Calculated properties

the lithium europium fluoride LiEuF3 (Pm-3m, no. 221) was studied in r²SCAN, where its crystal density equals 6.43 g/cm3, its energy above the convex hull of competing phases equals 36 meV/atom and its cohesive energy of the solid equals 4.97 eV atom⁻¹.
ZnPdPt2O6 (Cmmm) was studied in r²SCAN, where its enthalpy of formation equals -0.9 eV atom⁻¹.
Li23Mn11O36Sb (C2, no. 5) was studied in r2SCAN+U (remark: the magnetic order is undecided), where its maximum atomic magnetic moment μ_max equals 2.63 μ_B and its spontaneous magnetization equals 0.64 T.
Within GGA-PBEsol, bismuth trifluoride (BiF3) (Fm-3m, no. 225) (compare: structure) is found to have a PBEsol equilibrium volume of 11.55 Å^3/atom and a PBEsol formation energy of -2.212 eV atom⁻¹. As measured, BiF3 (Fm-3m) has a volume of 12.09 Å³/atom (295 K, diffraction) and a formation enthalpy of -2.359 eV/atom (cubic, 298 K).
potassium pyrosulfate (K2S2O7) (P1, no. 1) was studied in r²SCAN, where its crystal density equals 2.37 g/cm3 and its energy above the convex hull of competing phases equals 18 meV/atom. Experiment gives K2S2O7 (monoclinic, C2/c) a density of 2.512 g/cm³.
KCuCr2S4 (C2) (transition: Curie) was studied in r2SCAN fit to orders, Monte Carlo, where its T_C (energy-mapping method) equals 74 K.
the strontium cobalt iridium oxide Sr3Co2IrO9 (Cm, no. 8) was studied in r2SCAN+U, where its theoretical electronic band gap equals 0.7 eV.
Within r2SCAN+rVV10, europium oxychloride (EuOCl) (R-3m, no. 166) is found to have an enthalpy of formation of -2.9 eV atom⁻¹. Experiment gives EuOCl (P4/nmm) a formation enthalpy of -903.4 kJ/mol (solution calorimetry in 1.000 N HCl).
mercury(I) tellurite (Hg2TeO3) (Pma2, no. 28) was studied in DD-r2SCANH with spin-orbit coupling, where its theoretical electronic band gap equals 3.5 eV.
Within r²SCAN, Ruddlesden–Popper Cl2Co2O5Sr3 is found to have a total magnetic moment per atom of 0.0 μ_B/atom.
CsUS3 (P63/mmc) was studied in r2SCAN+rVV10, where its maximum atomic magnetic moment μ_max equals 1.16 μ_B, its spontaneous magnetization equals 0.00 T and its FM stabilisation energy against the most favourable competing order equals -4.4 meV per magnetic atom.
Within r²SCAN, μ-Fe7Ta6 is found to have an average volume per atom of 14 Å^3/atom.
RhOCl2 (P42/mcm) was studied in r2SCAN+rVV10, where its average volume per atom equals 19 Å^3/atom.
Within HSE, magnesium alanate (MgAl2H8) (P-3m1, no. 164) is found to have a theoretical smallest direct band-gap energy E_g,dir of 6.11 eV.
TmAg4Al intermetallic (R3m, no. 160) was studied in r²SCAN, where its average volume per atom equals 18 Å^3/atom.
Within r²SCAN, cubic O3SrV (Pm-3m, no. 221) is found to have a total magnetic moment per atom of 0.2 μ_B/atom.
Within r²SCAN, KTlO2 (R-3m) is found to have a B_0 of 85 GPa.
Cr3LiO8Te (R3m, no. 160) was studied in r2SCAN+U, where its average volume per atom equals 11 Å^3/atom.
Within r²SCAN, the beryllium manganese oxide Be2MnO3 (Cc, no. 9) is found to have a crystal density of 3.94 g/cm3 and an energy above the convex hull of competing phases of 100 meV/atom.
the barium magnesium telluride BaMgTe2 (I4/mcm, no. 140) was studied in HSE, where its theoretical smallest direct band-gap energy E_g,dir equals 1.97 eV.
(C2H3N)2(Br2) (C2/m, no. 12) was studied in r2SCAN+D4, where its crystal density equals 2.08 g/cm3 and its energy above the convex hull of competing phases equals 381 meV/atom.
Sc3RuIn2 (P-3m1) (no spin) was studied in r²SCAN, where its average volume per atom equals 20 Å^3/atom.
the zinc manganese fluoride ZnMnF4 (I41md, no. 109) was studied in a study of an altermagnet's splitting in HSE06 (with r2SCAN+U+rVV10's k-mesh correction), where its average altermagnetic spin splitting (HSE06) equals 0.064 eV.
Within r²SCAN, K2COS2·2H2O (P1) is found to have an average volume per atom of 16 Å^3/atom.